CsHoS2 (space group R-3m) by r²SCAN and r²SCAN+rVV10 → high-frequency dielectric constant ε_∞ 4.67, ionic dielectric constant 6.89, index of refraction (n) 2.16, optical birefringence 0.130, sub-bandgap reflectance 0.135, electronic polarizability 14.8 Å³ per formula unit
triclinic Nb(AsF6)F4 (space group P-1, No. 2) by HSE06 → high-frequency dielectric constant ε_∞ 2.05, index of refraction (n) 1.43, optical birefringence 0.023, sub-bandgap reflectance 0.031, electronic polarizability 10.2 Å³ per formula unit
Fe2P2O7 (space group P21/c) by r²SCAN+U and HSE06 → high-frequency dielectric constant ε_∞ 3.00, ionic dielectric constant 6.48, index of refraction (n) 1.73, optical birefringence 0.020, sub-bandgap reflectance 0.072, electronic polarizability 11.7 Å³ per formula unit
monoclinic lanthanum pentaphosphide (space group P21/m, No. 11) by HSE06 → high-frequency dielectric constant ε_∞ 10.1, index of refraction (n) 3.18, optical birefringence 0.242, sub-bandgap reflectance 0.272, electronic polarizability 23.9 Å³ per formula unit
monoclinic Ag3MgF7 (space group C2/m, No. 12) by r²SCAN and HSE06 → high-frequency dielectric constant ε_∞ 3.21, index of refraction (n) 1.79, optical birefringence 0.210, sub-bandgap reflectance 0.080, electronic polarizability 14.9 Å³ per formula unit, highest LO frequency of the IR-active modes 532 cm⁻¹
columbite-type calcium metaniobate by r2SCAN → high-frequency dielectric constant ε_∞ 4.37, ionic dielectric constant 14.7, index of refraction (n) 2.09, optical birefringence 0.122, sub-bandgap reflectance 0.125, electronic polarizability 14.3 Å³ per formula unit [expt.: refractive index = 2.07 (along a, alpha index)]
MgGaAlSe4 (space group I-4) by HSE06 → high-frequency dielectric constant ε_∞ 5.38, index of refraction (n) 2.32, optical birefringence 0.041, sub-bandgap reflectance 0.158, electronic polarizability 24.9 Å³ per formula unit
Ti2VO3(PO4) (space group P1) by r²SCAN+U and HSE06 → high-frequency dielectric constant ε_∞ 4.09, ionic dielectric constant 7.25, index of refraction (n) 2.02, optical birefringence 0.160, sub-bandgap reflectance 0.114, electronic polarizability 15.9 Å³ per formula unit
monoclinic Ag2HfF7 (space group C2/c, No. 15) by r²SCAN and HSE06 → high-frequency dielectric constant ε_∞ 5.41, ionic dielectric constant 9.67, index of refraction (n) 2.33, optical birefringence 1.553, sub-bandgap reflectance 0.159, electronic polarizability 16.9 Å³ per formula unit
monoclinic manganese(II) thiocyanate (space group C2/m, No. 12) by r²SCAN+rVV10 and HSE06 → high-frequency dielectric constant ε_∞ 3.71, ionic dielectric constant 3.99, index of refraction (n) 1.93, optical birefringence 0.571, sub-bandgap reflectance 0.100, electronic polarizability 13.8 Å³ per formula unit
double perovskite lanthanum magnesium titanate by r2SCAN → high-frequency dielectric constant ε_∞ 4.81, ionic dielectric constant 27.2, index of refraction (n) 2.19, optical birefringence 0.033, sub-bandgap reflectance 0.140, electronic polarizability 16.3 Å³ per formula unit
Nd2(C3H2O6)3·6H2O (space group R32) by r²SCAN and r²SCAN+rVV10 → high-frequency dielectric constant ε_∞ 2.37, ionic dielectric constant 2.31, index of refraction (n) 1.54, optical birefringence 0.032, sub-bandgap reflectance 0.045, electronic polarizability 41.8 Å³ per formula unit
rhombohedral indium fluoride (space group R-3c, No. 167) by HSE06 → high-frequency dielectric constant ε_∞ 2.15, index of refraction (n) 1.47, optical birefringence 0.015, sub-bandgap reflectance 0.036, electronic polarizability 3.91 Å³ per formula unit [expt.: refractive index = 1.453 (at 589 nm, only one index listed)]
trigonal Y6ZnSi2S14 (space group P3, No. 143) by HSE06 → high-frequency dielectric constant ε_∞ 6.29, index of refraction (n) 2.51, optical birefringence 0.009, sub-bandgap reflectance 0.185, electronic polarizability 72.6 Å³ per formula unit
trigonal BaCoO2 (space group P3121, No. 152) by HSE06 → high-frequency dielectric constant ε_∞ 3.93, index of refraction (n) 1.98, optical birefringence 0.028, sub-bandgap reflectance 0.108, electronic polarizability 7.94 Å³ per formula unit
cubic Mg4B6O13 (space group I-43m, No. 217) by HSE06 → high-frequency dielectric constant ε_∞ 2.66, index of refraction (n) 1.63, optical birefringence 0.000, sub-bandgap reflectance 0.057, electronic polarizability 17.8 Å³ per formula unit
rhombohedral gallium fluoride by r2SCAN → high-frequency dielectric constant ε_∞ 2.23, ionic dielectric constant 3.86, index of refraction (n) 1.49, optical birefringence 0.009, sub-bandgap reflectance 0.039, electronic polarizability 3.19 Å³ per formula unit [expt.: refractive index = 1.457 (at 589 nm)]
orthorhombic Ba3Cu2O5 (space group Immm, No. 71) by r²SCAN and HSE06 → high-frequency dielectric constant ε_∞ 4.72, ionic dielectric constant 10.4, index of refraction (n) 2.17, optical birefringence 0.414, sub-bandgap reflectance 0.137, electronic polarizability 21.5 Å³ per formula unit
orthorhombic Ba2HfSeS3 (space group Immm, No. 71) by HSE06 → high-frequency dielectric constant ε_∞ 6.03, index of refraction (n) 2.46, optical birefringence 0.147, sub-bandgap reflectance 0.177, electronic polarizability 29.7 Å³ per formula unit
Cs2Sn2O3 (space group Pnma) by HSE06 → high-frequency dielectric constant ε_∞ 3.70, index of refraction (n) 1.92, optical birefringence 0.109, sub-bandgap reflectance 0.100, electronic polarizability 20.7 Å³ per formula unit
monoclinic lithium tetrachloroaluminate (space group P21/c, No. 14) by HSE06 → high-frequency dielectric constant ε_∞ 2.48, index of refraction (n) 1.57, optical birefringence 0.036, sub-bandgap reflectance 0.050, electronic polarizability 11.6 Å³ per formula unit
Ca2GeSe3 (space group Immm) by r²SCAN and r²SCAN+rVV10 (remark: has imaginary modes) → high-frequency dielectric constant ε_∞ 9.30, index of refraction (n) 3.05, optical birefringence 0.824, sub-bandgap reflectance 0.256, electronic polarizability 26.0 Å³ per formula unit, highest LO frequency of the IR-active modes 256 cm⁻¹
orthorhombic Ba2MnTe3 (space group Pnma, No. 62) by r²SCAN+rVV10 and HSE06 → high-frequency dielectric constant ε_∞ 6.07, ionic dielectric constant 5.23, index of refraction (n) 2.46, optical birefringence 0.020, sub-bandgap reflectance 0.179, electronic polarizability 32.7 Å³ per formula unit
oldhamite (calcium sulfide) by HSE06 → high-frequency dielectric constant ε_∞ 4.44, index of refraction (n) 2.11, optical birefringence 0.000, sub-bandgap reflectance 0.127, electronic polarizability 5.89 Å³ per formula unit
monoclinic CuMn5O12 (space group C2/m, No. 12) by HSE06 → high-frequency dielectric constant ε_∞ 8.11, index of refraction (n) 2.85, optical birefringence 1.446, sub-bandgap reflectance 0.231, electronic polarizability 31.4 Å³ per formula unit
trigonal BaSnTeO6 (space group P-31c, No. 163) by HSE06 → high-frequency dielectric constant ε_∞ 3.12, index of refraction (n) 1.77, optical birefringence 0.125, sub-bandgap reflectance 0.077, electronic polarizability 14.2 Å³ per formula unit
Ba5OSe4 (space group I4) by HSE06 → high-frequency dielectric constant ε_∞ 4.57, index of refraction (n) 2.14, optical birefringence 0.003, sub-bandgap reflectance 0.132, electronic polarizability 43.2 Å³ per formula unit
orthorhombic GaAlP2S8 (space group P222, No. 16) by r²SCAN and r²SCAN+rVV10 → high-frequency dielectric constant ε_∞ 3.97, ionic dielectric constant 1.22, index of refraction (n) 1.99, optical birefringence 0.158, sub-bandgap reflectance 0.110, electronic polarizability 35.9 Å³ per formula unit
Nb3Sb3O13 (space group Cm) by r2SCAN (remark: has imaginary modes) → high-frequency dielectric constant ε_∞ 4.56, index of refraction (n) 2.13, optical birefringence 0.211, sub-bandgap reflectance 0.131, electronic polarizability 38.2 Å³ per formula unit, highest LO frequency of the IR-active modes 907 cm⁻¹
delta′-strontium metasilicate by r2SCAN → high-frequency dielectric constant ε_∞ 2.83, ionic dielectric constant 6.16, index of refraction (n) 1.68, optical birefringence 0.004, sub-bandgap reflectance 0.065, electronic polarizability 6.18 Å³ per formula unit [expt.: SrSiO3 (monoclinic): refractive index = 1.637 (at 589 nm, larger of two listed indices)]
tetragonal K(IF5)2(HF2) (space group I4/mcm, No. 140) by HSE06 → high-frequency dielectric constant ε_∞ 2.07, index of refraction (n) 1.44, optical birefringence 0.044, sub-bandgap reflectance 0.033, electronic polarizability 16.0 Å³ per formula unit
cubic K4SrU3O12 (space group Im-3m, No. 229) by r2SCAN (remark: has imaginary modes) → high-frequency dielectric constant ε_∞ 4.05, index of refraction (n) 2.01, optical birefringence 0.000, sub-bandgap reflectance 0.113, electronic polarizability 39.7 Å³ per formula unit, highest LO frequency of the IR-active modes 771 cm⁻¹